| compound | symmetry | case | functional | result | expt. |
|---|---|---|---|---|---|
| SeO2 (selenium dioxide) | Pmc21 | ε_[010] = +1%, uniaxial | PET-OMAD-S+D3(BJ) (machine-learned potential) | volume per atom 13.5 A^3/atom | unstrained SeO2 (P42/mbc): volume = 14.58 Å³/atom (139 K, diffraction) |
| Ti3S5Se | R3 | - | BEEF-vdW | near-Fermi-level density of states (DOS, window half-width ≈ 0.2 eV) 0.136 states/eV per atom | - |
| LiScAuIn | F-43m | - | AM05 | volume per atom 17.7 A^3/atom | - |
| CuAu-ordered copper indium sulfide | P-4m2 | (100) biaxial strain, ε = +2% | DFT-HSE06 | computed minimum vertical band gap 1.080 eV; E_strained − E_unstrained 6.687 meV per atom; mean in-plane normal stress in the tension-positive convention 2.448 GPa | unstrained CuInS2 (tetragonal, I-42d): band gap = 1.5 eV (direct) |